Calculated properties

Compound	Symmetry	System	Theory	Result	experiment
HfPtSe4	P-3m1, trigonal	-	r2SCAN+rVV10	formation enthalpy -1.00 eV/atom	-
lithium metatantalate	R-3c, rhombohedral	+1% uniaxial strain along [0001]	DFT-PBEsol	atomic volume 10.6 A^3/atom	unstrained LiTaO3 (R3c): volume 10.57 Å³/atom (293 K, diffraction)
As2BaCo2	I4/mmm, tetragonal	-	DFT-PBEsol	density of states within about 0.2 eV of the Fermi energy 0.856 states/eV per atom; electron spin polarization in an energy window around E_F 27.97 %; highest spin magnetic moment among all atomic sites 0.369 μB	-
AlInN2	Cm, monoclinic	-0.8% biaxial strain in the (001) plane	DFT-PBE	hole conductivity effective mass (directional harmonic mean) 0.498 m_e	-
η-Hf3N2	R-3m	+1% biaxial strain in the (0001) plane	DFT-PBEsol	atomic volume 13.8 A^3/atom	-
As3In4P	R3m, rhombohedral	-	PET-OMAD-S (machine-learned potential)	formation enthalpy -0.19 eV/atom	-
corundum-type diindium trioxide	-	+3.6% biaxial strain in the (0001) plane	DFT-PBE	ε_zz (z normal to the (0001) plane) -3.334 %	-
SrCaTi2O6	P4mm	+1.2% biaxial strain in the (001) plane	DFT-PBEsol	cell length a 3.902 Å; cell length c 7.743 Å; theoretical density 4.499 g/cc; avg. NN distance r_NN 2.046 Å; ε_zz (z normal to the (001) plane) -1.227 %	-
rocksalt vanadium(IV) carbide	-	-	DFT-PBEsol	density of states within about 0.2 eV of the Fermi energy 0.539 states/eV per atom; average Fermi velocity 4.846 10⁵ m/s	-
NaHZr2O5	Cm	-	SCAN	hole conductivity effective mass (directional harmonic mean) 1.744 m_e	-
CrCsO8Sn3	Cm, monoclinic	-	DFT-r2SCAN	calculated lowest unoccupied minus highest occupied band energy on the Brillouin-zone sampling grid (can exceed the band gap, 0 if smaller than 0.1 eV) 1.15 eV	-
Mg2SSe	R-3m	-	PET-OMAD-S (machine-learned potential)	formation enthalpy -1.37 eV/atom	-